Computed values

We ran r²SCAN+rVV10 on Ge5SeS4 (P21/c, No. 14) and found that its formation energy is -0.26 eV per atom.
When Lu2Ge2O7 (C2/m) (start: r²SCAN) is calculated with G0W0@r²SCAN, the least direct gap by G0W0 from r2SCAN is 6.66 eV and the excess of the least direct gap over the band gap by G0W0 from r2SCAN is 0.04 eV.
When a (112) slab of Sn3AgSr (I4mm, No. 107) is calculated with the study of adsorption in HSE06+D4 (starting from r²SCAN+rVV10's structures), the adsorption energy of HCOO by HSE06+D4 is -1.98 eV.
When AgPd8Se15 (R3) is calculated with r²SCAN+rVV10, the density is 7.51 g/cm³, the energy above competing phases is 56 meV/atom, the cohesive energy is 3.57 eV/atom and the states at Fermi level is 0.49 per eV per atom.
When the (20-1) surface of Zr2TaTe6 (C2/m) is calculated with r²SCAN+rVV10, the work function is 4.80 eV.
We ran r²SCAN+rVV10 on the (110) surface of Na2TlSb (Fm-3m) and found that its surface energy is 0.48 J/m².
We ran r2SCAN meta-GGA on Hf2SiC (P63/mmc, No. 194) (spin-paired calculation) and found that its density is 10.67 g/cm³, its cohesive energy is 7.10 eV/atom and its states at Fermi level is 0.34 per eV per atom.
When AlGa2AsSe3 (Cm, No. 8) is calculated with a fit to the RPA's screening (on r²SCAN's bands), the inverse range of the screening is 1.18 Å⁻¹.
We ran r²SCAN (on a learned potential's structures, which DFT didn't relax again where its forces were small, with any size correction from that potential's own relaxations) on ecandrewsite (TiZnO3) and found that its migration barrier for O by vacancies in all three directions is 1.48 eV.
In the lab, MgSb2O6 (P42/mnm) shows a formation enthalpy of -1743 kJ/mol (bystromite (tetragonal), powder, 298.15 K, high-temperature oxide melt solution calorimetry). We ran r2SCAN meta-GGA on byströmite (MgSb2O6) and found that its formation energy is -1.95 eV per atom.
We ran r²SCAN+rVV10 on Pb3As2 (R-3m) and found that its formation energy is -0.10 eV per atom.
We ran r2SCAN meta-GGA on HfMg2Sc2 (R-3m, No. 166) and found that its bulk modulus is 55 GPa.
We ran HSE06 hybrid DFT on SnTi2O6 (P-31m, No. 162) and found that its complexity factor of the electrons in HSE06 is 2, its electron mass in HSE06, in the lightest direction is 0.75 mₑ, its electron mass in HSE06, in the heaviest direction is 1.02 mₑ, its least vertical distance from the electrons' band to the next, near its edge, in HSE06 is 1.14 eV, its assured complexity factor of the electrons in HSE06 is 2 and its assured density-of-states mass of the electrons in HSE06 is 1.29 mₑ.
We ran HSE06 hybrid DFT on Zn8Te7Se (P-42m, No. 111) and found that its complexity factor of the holes in HSE06 is 1.6, its hole mass in HSE06, in the lightest direction is 0.48 mₑ, its hole mass in HSE06, in the heaviest direction is 0.48 mₑ, its least vertical distance from the holes' band to the next, near its edge, in HSE06 is 0.01 eV, its assured complexity factor of the holes in HSE06 is 1.6 and its assured density-of-states mass of the holes in HSE06 is 0.67 mₑ.
We ran r²SCAN+rVV10 on a (110) slab of SnIn2Te (I-42d, No. 122) and found that its ionization potential is 4.67 eV.
When the (0001) surface of Sb3Te4 (R-3m) is calculated with r²SCAN+D4, the work function is 4.33 eV.
When Zr3GeO8 (I-42m, No. 121) is calculated with HSE06 hybrid DFT (remark: without LO-TO splitting), the highest zone-center phonon frequency is 777 cm⁻¹.
We ran r²SCANh on Nb8TiY7O32 (C2, No. 5) and found that its volume is 12.0 Å³ per atom.
When MoW (Fd-3m, No. 227) is calculated with r2SCAN meta-GGA, the mean energy of a set of vacancies is 3.34 eV.
We ran r²SCAN+D4 on Zr2Y3N4 (P-3m1, No. 164) and found that its bulk modulus is 152 GPa.
When V2TiO4 (C2/m, No. 12) is calculated with r²SCAN+U, the shear modulus is 87 GPa and the Young's modulus is 220 GPa.
When TaNb6In (Pm-3) is calculated with r2SCAN meta-GGA, the net magnetic moment is 0.00 μB per atom.
We ran r2SCAN meta-GGA on SnHf2P (P63/mmc, No. 194) and found that its volume is 20.5 Å³ per atom.
We ran r2SCAN meta-GGA on a (10-1) slab of Co3Ni2O8 (C2/m, No. 12) and found that its work function is 7.02 eV.
When Ti4In2C (I41/amd) is calculated with r2SCAN meta-GGA, the volume is 16.3 Å³ per atom.
When a (01-12) slab of Ni31Si12 (P321, No. 150) (spin-paired calculation) is calculated with r2SCAN meta-GGA, the surface energy is 2.23 J/m².
When Bi2GeO5 (Cmc21, No. 36) is calculated with r²SCAN+D4, the net magnetic moment is 0.00 μB per atom.
We ran r2SCAN meta-GGA on MgSc8C5 (C2/m, No. 12) and found that its net magnetic moment is 0.00 μB per atom.
We ran r²SCAN+rVV10 on scheelite-type BaWO4 (I41/a) and found that its surface energy of the lowest termination of (001) is 0.576 J/m².
When a neutral Ni vacancy in Ni2Si3 (P63/mmc) is calculated with r2SCAN meta-GGA, the change of the net moment by a vacancy is 0.00 μB.
We ran r2SCAN meta-GGA on a (100) slab of Al8Cu4Ag3KTe16 (I-4, No. 82) and found that its surface energy is 0.41 J/m².
We ran r2SCAN meta-GGA on the (100) surface of Sc3ZnO (Pm-3m) and found that its adsorption energy of whole H2 in r2SCAN is -0.38 eV.